Within r²SCAN+U+rVV10, MoCs2I2Cl4 (#139) is found to have an average on-site plus induced spin moment μ_s per Mo of 2 μ_B.

BeTe (F-43m) was studied in r²SCAN shifted to the HSE06 gap + SOC, where its long-wavelength refractive index equals 2.59, its clamped-ion dielectric permittivity ε(∞) equals 6.70, its refractive index n (λ = 589 nm) equals 2.73, its absorption threshold for vertical transitions at α = 1 μm⁻¹ equals 4.16 eV, its calculated blueshift of the absorption onset from the bandgap equals 1.76 eV and its absorption threshold for vertical transitions at α = 10 μm⁻¹ equals 4.35 eV. In experiments on BeTe (F-43m), the refractive index is 2.65 (at 589 nm) and the electronic permittivity is 6.9.

BiLaGeO5 (#61) was studied in DFT (r2SCAN), where its Bi quadrupolar coupling constant C_Q (absolute value) equals 548 MHz, its highest NQR transition frequency for Bi equals 91.1 MHz, its EFG V_zz (Ge) equals 3.16 ×10²¹ V/m², its EFG asymmetry (Ge) equals 0.99, its Ge quadrupolar coupling constant C_Q (absolute value) equals 15.0 MHz and its highest NQR transition frequency for Ge equals 2.28 MHz.

Within DFT (r2SCAN), BaSr12Ag6 (Im-3) is found to have a relative change in magnetic moment per unit volumetric strain, (dM/M)/(dV/V) of -0.67 and a bulk modulus B of 16.4 GPa.

Within DFT (r2SCAN), gold(I) sulfide (Au2S) (#63) is found to have an energy offset between the first and second valence bands of 0.69 eV.

Within r²SCAN+rVV10, La8Sb3As3 (#5) is found to have a total spin moment M_spin with spin–orbit coupling (SOC) of 1.72 μB per formula unit.

Within DFT (r2SCAN), MgP2 (#64) is found to have an average Bader charge of Mg of 1.64 e and an average Bader charge of P of -0.82 e.

PuRb3Sb2Te6 (#12) was studied in hybrid DFT (HSE06), where its calculated smallest direct gap equals 1.90 eV.

Within DFT (r2SCAN), MoMgB4 (#191) is found to have a bulk modulus K of 214 GPa.

Within r²SCAN+rVV10, NbCsBr3Cl3 (#160) is found to have an average Bader charge of Cs of 0.87 e, an average Bader charge of Nb of 2.33 e, an average Bader charge of Br of -0.50 e and an average Bader charge of Cl of -0.56 e.

TiCrLaBaO6 (#216) was studied in r²SCAN+U, where its enthalpy of formation equals -3.27 eV per atom.

HoTeO3Cl (#62) was studied in DFT (r2SCAN), where its average Bader charge of Ho equals 2.25 e, its average Bader charge of Te equals 2.39 e, its average Bader charge of Cl equals -0.78 e and its average Bader charge of O equals -1.29 e.

MnAcAsO6 (#149) was studied in r²SCAN+U, where its average QTAIM atomic volume of Mn equals 6.7 Å3, its average QTAIM atomic volume of Ac equals 22.2 Å3, its average QTAIM atomic volume of As equals 5.9 Å3 and its average QTAIM atomic volume of O equals 13.4 Å3.

Within DFT (r2SCAN), Sn6LaSr (#123) is found to have a 5d orbital population per La atom (occupied states) of 2.4, a mean energy of the filled lanthanum 5d states measured from the Fermi level of -2.90 eV, a 4f orbital population per La atom (occupied states) of 0.2, a mean energy of the filled lanthanum 4f states measured from the Fermi level of -1.30 eV, a 5s orbital population per Sn atom (occupied states) of 1.6 and a mean energy of the filled tin 5s states measured from the Fermi level of -7.02 eV.

cuprous oxide (Cu2O) (#11) was studied in DFT (r2SCAN), where its C46 equals 37.2 GPa.

Within DFT (r2SCAN), Rh6ScSi4 (#187) is found to have a real part ε_1 of the complex permittivity for 633 nm light of 1.9 and an imaginary permittivity ε″ at 633 nm of 20.